Simulation summary

Crystal; Symmetry; Case; experimental value; Functional; Remark; Result
orthorhombic MnCo3; Pmmm; -; Co0.75Mn0.25 (alloy, Fm-3m): ordered moment 0.6 μB (for Co, average moment); r2SCAN; -; "N(E) within ~0.2 eV of EF 0.719 states/eV per atom; mean carrier speed at the Fermi energy 3.296 10⁵ m/s; degree of spin polarisation around EF -60.07 %; max. atomic spin moment ms 3.321 Bohr magnetons"
orthorhombic PtCu2; Immm; -; -; PBE; -; "N(E) within ~0.2 eV of EF 0.418 states/eV per atom; mean carrier speed at the Fermi energy 6.318 10⁵ m/s"
CoFe; -; (11-20) film, about 9 Å thick, with Mn for the outermost Fe; -; PBE; doubtful: the cells may differ in a second way, such as a distortion that only some of them made, so their differences needn't come from the stated change; "N(E) within ~0.2 eV of EF 0.875 states/eV per atom; degree of spin polarisation around EF -62.13 %; max. atomic spin moment ms 3.786 Bohr magnetons"
CsCl-type RuAl; -; (110) facet, 4.2 Å thick film; -; r2SCAN; -; N(E) within ~0.2 eV of EF 1.333 states/eV per atom
tetragonal Cu3SbSe4; I-42m; -; -; WC; -; N(E) within ~0.2 eV of EF 0.310 states/eV per atom
rock salt HfC; Fm-3m; (001) facet, 9.3 Å thick film; -; PBE; -; N(E) within ~0.2 eV of EF 0.154 states/eV per atom
LiPd2Cu; Fm-3m; (110) surface, 6.4 Å film; -; r2SCAN; doubtful; N(E) within ~0.2 eV of EF 0.463 states/eV per atom
B20 MnSi; -; (001) facet, 9.0 Å thick film; -; PBEsol; -; "N(E) within ~0.2 eV of EF 0.575 states/eV per atom; degree of spin polarisation around EF -36.29 %; max. atomic spin moment ms 2.770 Bohr magnetons"
rhombohedral LaYSb2; R-3m; (11-20) facet, 6.8 Å thick film; -; PBEsol; -; N(E) within ~0.2 eV of EF 0.567 states/eV per atom
Hf; -; (10-10) film, about 11 Å thick, with Zr for the outermost Hf; -; r2SCAN+rVV10; -; N(E) within ~0.2 eV of EF 1.258 states/eV per atom
orthorhombic Fe5Ni; Cmmm; (010) facet, 7.8 Å thick film; -; PBEsol; -; "N(E) within ~0.2 eV of EF 1.090 states/eV per atom; degree of spin polarisation around EF -7.40 %; max. atomic spin moment ms 2.714 Bohr magnetons"
LaScH4; R-3m; -; -; PBE; -; N(E) within ~0.2 eV of EF 0.322 states/eV per atom
ZrTiN2; Pmmn; (010) surface, 8.8 Å film; -; PBEsol; -; N(E) within ~0.2 eV of EF 0.422 states/eV per atom
monoclinic Ta6Mo; C2/m; -; -; PBEsol; -; N(E) within ~0.2 eV of EF 1.089 states/eV per atom
orthorhombic ordered PtGe0.5Si0.5; Pmc21; (010) facet, 17.9 Å thick film; -; r2SCAN; -; N(E) within ~0.2 eV of EF 0.346 states/eV per atom
NaGa4; I4/mmm; (100) surface, 4.2 Å film; -; PBEsol; doubtful; N(E) within ~0.2 eV of EF 0.315 states/eV per atom
hexagonal Ba2Ag2CS; P-6m2; (11-20) facet, 4.3 Å thick film; -; LDA; -; N(E) within ~0.2 eV of EF 0.718 states/eV per atom
orthorhombic ordered Hf0.5Ti0.5Si; Pmn21; (100) facet, 3.7 Å thick film; -; vdW-DF-cx; -; N(E) within ~0.2 eV of EF 0.700 states/eV per atom
tetragonal Ti3CN2; I4/mmm; (001) facet, 12.7 Å thick film; -; LDA; -; N(E) within ~0.2 eV of EF 0.364 states/eV per atom
β-ZrSi; Cmcm; (110) facet, 10.5 Å thick film; -; PBE; -; N(E) within ~0.2 eV of EF 0.681 states/eV per atom
lonsdaleite-type Sn; -; (0001) facet, 11.4 Å thick hydrogen-passivated film; -; LDA; -; "N(E) within ~0.2 eV of EF 0.027 states/eV per atom; excess energy per unit surface area vs. the bulk and free H2 molecules 0.354 J m-2"
monoclinic Pt3Au2Cu; C2/m; (100) facet, 17.3 Å thick film; -; PBE; -; N(E) within ~0.2 eV of EF 0.623 states/eV per atom
hexagonal TiPdGe; P-62m; (10-10) facet, 7.6 Å thick film; -; PBEsol; -; N(E) within ~0.2 eV of EF 0.797 states/eV per atom
TaS; P-6m2; (11-20) surface, 4.9 Å film; -; BLYP; doubtful; N(E) within ~0.2 eV of EF 0.169 states/eV per atom
ScP; P63/mmc; -; -; PBE; -; N(E) within ~0.2 eV of EF 0.151 states/eV per atom
trigonal TiMoC; P3m1; (11-20) facet, 4.5 Å thick film; -; RPBE; -; N(E) within ~0.2 eV of EF 0.846 states/eV per atom
tetragonal TiCoNiSi6; I4mm; (100) facet, 5.5 Å thick film; -; r2SCAN+rVV10; doubtful; N(E) within ~0.2 eV of EF 0.440 states/eV per atom
monoclinic Co6Pd; C2/m; -; -; PBEsol; -; "N(E) within ~0.2 eV of EF 1.059 states/eV per atom; degree of spin polarisation around EF -72.94 %; max. atomic spin moment ms 1.703 Bohr magnetons"
D024 HfPd3; P63/mmc; (0001) facet, 20.9 Å thick film; -; PBEsol; -; N(E) within ~0.2 eV of EF 0.141 states/eV per atom
trigonal AgPd2AuSn2; P-3m1; (10-10) facet, 12.1 Å thick film; -; r2SCAN; doubtful: the cells may differ in a second way, such as a distortion that only some of them made, so their differences needn't come from the stated change; N(E) within ~0.2 eV of EF 0.377 states/eV per atom
rhombohedral PtAu; R-3m; (10-10) facet, 5.7 Å thick film; -; r2SCAN; -; N(E) within ~0.2 eV of EF 0.964 states/eV per atom
rhombohedral TiNbRu4Al2; R-3m; (10-10) facet, 5.0 Å thick film; -; r2SCAN; -; N(E) within ~0.2 eV of EF 0.692 states/eV per atom